Calculated properties

Na₂CaHfTe₄ (space group P2/m, No. 10), under 2 GPa pressure; HSE06; lowest optical phonon frequency at Γ (imaginary shown as negative) 48.60 cm-1
Cs₂SnCl₄IBr (space group I4mm, No. 107); HSE06; cell volume per atom 37 A^3/atom
Sc₃RuAg₂ (space group P4/mmm, No. 123); LAK; cell volume per atom 20 A^3/atom
ordered GaP₀.₇₅Sb₀.₂₅ (space group R3m, No. 160); LDA; calculated bandgap 0.0 eV
ordered Zr₀.₅Ti₀.₅S₂ (space group Imma, No. 74); r2SCAN; bulk elastic modulus 49 GPa
ordered AlP₀.₈As₀.₂ (space group I4̄m2, No. 119), under 1 GPa pressure; r2SCAN; volume change -1.103 %
La₄S₂TeSeH₄ (space group C2/m, No. 12); PBEsol; lowest optical phonon frequency at Γ (imaginary shown as negative) 82.50 cm-1; average ε_∞ 8.570; n_∞ (orientational average) 2.928
Sc₂SiGeSe₆ (space group R3, No. 146), -4.5% biaxial strain parallel to (0001), zero out-of-plane strain; HSE06+D3(BJ); calculated lowest direct bandgap 1.776 eV; energy difference ΔE with respect to the unstrained lattice 43.99 meV per atom; half-trace of the in-plane stress tensor (compression negative) -7.407 GPa
Ba3FeBi2O9 (space group P-3m1); HSE06; elastic constant C13 82.80 GPa; elastic constant C33 238.8 GPa; elastic constant C44 74.24 GPa; largest local magnetic moment (spin contribution) 4.115 Bohr magnetons; Poisson's ratio (Voigt–Reuss–Hill average) 0.265; aggregate compressional wave velocity V_P 5.526 km s⁻¹
Li₂MgCl₄ (space group Cmmm, No. 65); r2SCAN; E_f -2.1 eV atom⁻¹
Zr₃TiBi₂Sb₂ (space group P3m1, No. 156); r²SCAN-L; calculated bandgap 0.0 eV
HfTiGe (space group Ima2); PBEsol+DMFT; largest persistent d-electron local moment in the paramagnet 0.098 Bohr magnetons; maximum short-time (τ = 0) d-shell moment 1.630 Bohr magnetons; quasi-particle mass in units of the bare band mass 1.108
HfAuCuAl (space group F4̄3m, No. 216); HSE06; elastic constant C44 54.09 GPa; Poisson's ratio (Voigt–Reuss–Hill average) 0.385; aggregate compressional wave velocity V_P 4.069 km s⁻¹; polycrystalline transverse sound velocity 1.757 km s⁻¹; θ_D from the mean sound velocity 232.2 K
Zn₄SnSb (space group P4/mmm, No. 123); PBEsol (remark: doubtful); mean density of states in a window of roughly ±0.2 eV centred on E_F 0.285 states/eV per atom
Cs2O8IBr (space group I-4m2), +1.5% biaxial strain in the (001) plane; LDA; cell volume per atom 20 A^3/atom
chalcopyrite AgGaS2 (space group I-42d), +0.75% uniaxial strain along [001]; PET-MAD-S 1.6 (machine-learned potential); cell volume per atom 22 A^3/atom; vs experimental value: unstrained AgGaS2 (I-42d): volume = 21.30 Å³/atom (diffraction)